crystal  symmetry  case  functional  result  experiment
iron tantalum telluride FeTaTe3  No. 11  -  r2SCAN+rVV10  calculated density 7.69 g/cm³; decomposition energy (negative if stable) -9 meV atom⁻¹; atomization energy per atom 4.46 eV atom⁻¹  -
rubidium chromium fluoride Rb2CrF8  No. 62  -  r2SCAN+rVV10  total magnetic moment per atom 0.00 Bohr magnetons per atom  -
La4Ag3Ga  P4/mmm  (104) surface  r2SCAN  r2SCAN molecular adsorption energy of CH4 -0.16 eV  -
Zn2GeSiSb4  No. 82  -  r2SCAN  total magnetic moment per atom 0.00 Bohr magnetons per atom  -
cobalt phosphide Co3P  No. 82  (110) slab, slab: large  learned potential, on a structure that it relaxed and DFT didn't  machine-learning force field (MLFF) adsorption energy ΔE_ads of O at a geometry relaxed only with the MLFF 0.79 eV  -
Er2Zr3Sn4 intermetallic  No. 193  (11-22) slab  r2SCAN  surface energy σ 1.09 J/m²  -
alpha-WSnO4  -  -  HSE06  calculated minimum vertical gap between the valence and conduction bands 2.11 eV; calculated band gap with SOC 2.00 eV  band gap = 1.7 eV (α, approximate); WSnO4 (β, P213): optical gap = 2.91 eV (powder, microcubes)
CaIrAl4Si2  P4/mmm  (102) surface  r2SCAN  surface energy σ 1.05 J/m²  -
barium tin oxide Ba3SnO4  No. 62  (001) slab  r2SCAN  surface energy σ 0.60 J/m²  -
Ni3Zn4Mg24GeO32  No. 139  -  r2SCAN+U  shear modulus G 117 GPa; E-modulus 285 GPa  -
Zr3Mn2Ga6 intermetallic  No. 59  (011) slab, slab: large  learned potential, on a structure that it relaxed and DFT didn't  machine-learning force field (MLFF) adsorption energy ΔE_ads of N at a geometry relaxed only with the MLFF -0.75 eV; machine-learning force field (MLFF) adsorption energy ΔE_ads of O at a geometry relaxed only with the MLFF -1.25 eV; adsorption energy of N relative to that of O from a machine-learned potential, on a structure relaxed with that potential rather than DFT 0.49 eV  -
alpha-GaN  -  -  r2SCAN+rVV10  conduction-band density of states effective mass 0.19 m_e; density of states effective mass of holes mdh 2.41 m_e; closest approach in energy of the next band to the lowest conduction band in the vicinity of the CBM 2.40 eV; minimum directional electron effective mass 0.18 m_e; maximum directional electron effective mass 0.20 m_e; energy of the lowest opposite-spin conduction state above the conduction band minimum 0.00 eV  electron mass = 0.2 m_e (wurtzite, at band edge)
thallium copper tin telluride Tl2Cu2SnTe4  No. 42  (100) slab  r2SCAN  surface energy σ 0.19 J/m²  -
layered LiRhO2  R-3m  -  r2SCAN+rVV10  compression modulus 140 GPa  -
LiSrIn4 intermetallic  No. 63  -  r2SCAN+rVV10  weighted surface energy γ̄ (Wulff shape) 0.72 J/m²; percentage area of the main crystallographic form in the equilibrium habit 33 %; flatness of the Wulff polyhedron 1.009; elongation ratio of the Wulff shape 1.03; degree of sphericity of the equilibrium crystal habit 0.96; E_form (5 nm NP) -0.256 eV atom⁻¹  -
Pd3Te  I-4  (110) surface  r2SCAN  surface energy σ 0.64 J/m²  -
indium zirconium sulfide InZr2S4  No. 10  -  r2SCAN+rVV10  calculated density 4.01 g/cm³; decomposition energy (negative if stable) 43 meV atom⁻¹; atomization energy per atom 5.35 eV atom⁻¹; total density of states (TDOS) at EF 0.35 per eV per atom  -
barium strontium oxide BaSr4O5  No. 12  (31-2) slab  r2SCAN  E_vac − E_VBM 3.59 eV  -
scandium zinc oxide Sc3Zn3O  No. 227  (331) slab  r2SCAN  surface energy σ 1.63 J/m²  -
silver cadmium indium sulfide AgCd2InS4  No. 121  -  r2SCAN+rVV10  compression modulus 63 GPa  -
magnesium boride MgB7  No. 74  -  PBEsol  calculated Eg 1.41 eV  band gap = 1.9 eV (single crystal, UV-vis spectroscopy)
wurtzite-stannite ZnCu2GeS4  No. 31  -  HSE06  minimum anti-site pair energy 0.22 eV  -
cesium yttrium cadmium selenide CsYCdSe3  No. 63  elements: metals  HSE06  minimum anti-site pair energy 1.54 eV  -
V5Si4  Pnma  (021) surface  r2SCAN  work function φ 4.42 eV  -